orthorhombic RbCuZrS3 (Cmcm, orthorhombic), based on the r2SCAN crystal structure
functional: r2SCAN0
calculated direct band gap: 2.37 eV
measured: band gap 1.44 eV (diffuse reflectance)

rock-salt SrO (Fm-3m)
functional: DFT-HSE06
calculated direct band gap: 4.88 eV
measured: smallest direct gap 5.79 eV (NaCl type, single crystal, 2 K, direct gap at X point)

Cd4P2I3 (Pbca), on the r2SCAN+rVV10 structure
functional: G0W0@r2SCAN, plus r2SCAN's shift by spin-orbit coupling
calculated direct band gap: 2.49 eV

ZnSeO3 (Pbca)
functional: BEEF-vdW
calculated direct band gap: 4.01 eV

cubic ZrO2 (Fm-3m, cubic)
functional: r2SCAN+D4
calculated direct band gap: 4.31 eV
measured: ZrO2 (monoclinic, P21/c): smallest direct gap 5.3 eV (electron energy loss spectroscopy)

monoclinic Tl2BiP2S7 (C2/c, monoclinic), using the r2SCAN-rVV10 relaxed structure
functional: HISS
calculated direct band gap: 3.16 eV

orthorhombic SmScO3 (Pnma, orthorhombic), based on the r2SCAN crystal structure
functional: G0W0@HSE06
remark: 4f levels left out
calculated direct band gap: 7.49 eV
measured: SmScO3 (Pnma): optical gap 5.55 eV (from extrapolating the direct absorption edge, at an unstated temperature, by spectroscopic ellipsometry, on a film)

orthorhombic CsPbI2Br (Pnma, orthorhombic), using the r2SCAN-rVV10 relaxed structure
functional: LC-ωPBE
calculated direct band gap: 6.44 eV

sulvanite Cu3NbSe4 (P-43m, cubic), based on the r2SCAN crystal structure
functional: DD-r2SCANH with spin-orbit coupling
calculated direct band gap: 2.88 eV
measured: smallest direct gap 2.45 eV (powder, optical absorption)

1T-PtS2, using the r2SCAN-rVV10 relaxed structure
functional: PBEsol-1/2
calculated direct band gap: 1.34 eV

orthorhombic BaHo2CuO5 (Pnma, orthorhombic)
functional: DFT-PBE
remark: 4f levels left out
calculated direct band gap: 0.85 eV

pyrope (Mg3Al2Si3O12), based on the r2SCAN crystal structure
functional: an optimally tuned hybrid
calculated direct band gap: 8.92 eV
measured: band gap 8.7 eV (pyrope, 300 K, normal-incidence specular reflectance)

monoclinic Na3AlF6 (P21/c, monoclinic)
functional: HSEsol
calculated direct band gap: 9.35 eV

tetragonal Sm2Ti2O5S2 (I4/mmm, tetragonal), based on the r2SCAN crystal structure
functional: DFT-HSE06
remark: 4f levels left out
calculated direct band gap: 1.97 eV
measured: band gap 2.0 eV

Ga2Sn2S5 (Pna21)
functional: PBE0
calculated direct band gap: 3.09 eV

weissbergite (TlSbS2) (P-1), on the r2SCAN+rVV10 structure
functional: DD-r2SCANH with spin-orbit coupling
calculated direct band gap: 1.97 eV
measured: smallest direct gap 1.69 eV (300 K, reflectivity)

tetragonal BaCuSF (P4/nmm, tetragonal)
functional: r2SCANh
calculated direct band gap: 2.60 eV
measured: band gap 3.2 eV (optical measurement)

CdI2-type GeI2 (P-3m1, trigonal), using the r2SCAN-rVV10 relaxed structure
functional: DFT-HSE06
calculated direct band gap: 2.62 eV
measured: band gap 2.59 eV (optical measurement)

rhombohedral KBiSe2 (R-3m, rhombohedral), using the r2SCAN-rVV10 relaxed structure
functional: G0W0@r2SCAN
calculated direct band gap: 2.33 eV
measured: KBiSe2 (alloy, Fm-3m): band gap 0.84 eV (diffuse reflectance)

BaGd2CuO5 (Pnma)
functional: BLYP
calculated direct band gap: 0.91 eV

alpha-TeO2
functional: r2SCAN0
calculated direct band gap: 5.34 eV
measured: smallest direct gap 3.79 eV (alpha-TeO2 (paratellurite), powder, diffuse reflectance spectroscopy)

rhombohedral NaBO2 (R-3c, rhombohedral)
functional: vdW-DF3-opt2
calculated direct band gap: 4.21 eV

monoclinic TlGaSe2
functional: DFT-HSE06
calculated direct band gap: 2.18 eV

fluorite ThO2
functional: r2SCAN0
calculated direct band gap: 7.28 eV
measured: band gap 5.75 eV

B1 BaSe
functional: r2SCANh
calculated direct band gap: 3.14 eV
measured: smallest direct gap 3.66 eV (NaCl type, single crystal, 2 K, direct gap at X point)

monoclinic TiS3 (P21/m, monoclinic)
functional: r2SCAN+D3
calculated direct band gap: 0.52 eV
measured: band gap 1.3 eV

α-CsCl (Pm-3m)
functional: HSEsol
calculated direct band gap: 6.53 eV
measured: band gap 8.3 eV (CsCl type, mostly low-temperature values)

scheelite-type PbWO4 (I41/a), on the r2SCAN structure
functional: LC-ωPBE
calculated direct band gap: 9.57 eV
measured: band gap 4.7 eV (thermoluminescence and photocurrent)

monoclinic Li2WO3(TeO3) (P21/c, monoclinic), based on the r2SCAN crystal structure
functional: DFT-HSE06
calculated direct band gap: 4.92 eV

C-type Gd2O3
functional: PBE0
calculated direct band gap: 5.90 eV
measured: Gd2O3 (C2/m): optical gap 5.1 eV (roughly, at an unstated temperature, by electron energy-loss spectroscopy, on a thinned polycrystal)

monoclinic KAsSe2 (Cc, monoclinic), using the r2SCAN-rVV10 relaxed structure
functional: G0W0@HSE06
calculated direct band gap: 3.13 eV

orthorhombic CsCu2I3 (Cmcm, orthorhombic)
functional: B3LYP
remark: it relaxed far from the starting structure
calculated direct band gap: 3.65 eV